First-principles data

- rhombohedral Li₆SbBi [R3̄m, no. 166]: RPBE calculated minimum vertical band gap 1.195 eV
- CdSiO3 [R-3], at 2 GPa: DFT-HSE06 calculated minimum vertical band gap 4.137 eV; vs expt.: CdSiO3 (P21/c) at ambient pressure: band gap 5.1 eV (powder, 10 K, synchrotron UV-VUV luminescence excitation edge)
- rhombohedral ScSb₃Se₄Te₂ [R3m, no. 160], -0.5% biaxial strain in the (0001) plane: PBE+D3(BJ) calculated minimum vertical band gap 0.470 eV
- trigonal La₂YAl₃O₉ [P3̄m1, no. 164]: PBE0@PBE calculated minimum vertical band gap 6.001 eV